| crystal | space group | system | theory | remark | magnetization M [Bohr magnetons per atom] | lab value |
|---|---|---|---|---|---|---|
| cubic Fe1 Ni1 | Pm3̄m | - | r2SCAN+rVV10 | - | 1.9 | Fe1 Ni1 (alloy, Fm-3m): saturation moment per atom = 1.64 μB (magnetic induction) |
| FeCoPtNi | Pmmm | - | DFT (LDA) | - | 1.4 | Fe0.25Co0.25Ni0.25Pt0.25 (alloy, Fm-3m): saturation moment per atom = 1.456 μB (50 K, isothermal magnetization curve) |
| cubic Be1 Fe5 O8 | F4̄3m | - | PBE+U | - | 1.0 | - |
| LaNdCuO4 | I4mm | - | DFT (LDA) | - | 0.4 | - |
| CoPt3AgCd3 | P4mm | on the lattice of CoAu3AgCd3 | DFT-PBE | - | 0.2 | - |
| tetragonal Co3 Fe1 Mn1 Pt3 | P4mm | - | AM05 | - | 1.4 | - |
| orthorhombic Ag2 Al6 Co2 Cu1 Ni1 | Pmm2 | - | DFT-PBE | - | 0.1 | - |
| tetragonal Nb1 O6 Pb2 Ti1 | P4/mmm | - | DFT-PBEsol | - | 0.0 | - |
| hexagonal Ce1 Cu2 La1 Sn2 | P6̄m2 | - | DFT-PBEsol | - | 0.1 | - |
| double perovskite Sr₂CoReO₆ | - | - | DFT-PBE | not the ground state | 0.2 | - |
| tetragonal F7 Fe2 K3 | I4/mmm | - | PBE+U | - | 0.0 | - |
| MnCoPt3Ni3 | P-4m2 | -1.5% biaxial strain in the (001) plane | DFT (LDA) | - | 0.0 | - |
| hexagonal Co1 O3 Sc1 | P6₃/mmc | external pressure of 3 GPa | PW91 | - | 0.3 | - |
| tetragonal Cr1 N2 Nb1 | P4/mmm | +3% uniaxial deformation along [100] | DFT (r2SCAN) | - | 0.7 | - |
| NiCrO4 | Cmcm | +0.5% uniaxial strain along [100] | DFT (r2SCAN) | - | 0.3 | - |
| rhombohedral Br3 Cr1 | R3̄ | biaxial ε∥ = -0.5%, (0001) plane | vdW-DF-C09 | - | 0.8 | unstrained Br3 Cr1 (R-3): saturation moment per atom = 0.7125 μB (single crystal, 2 K, magnetometry) |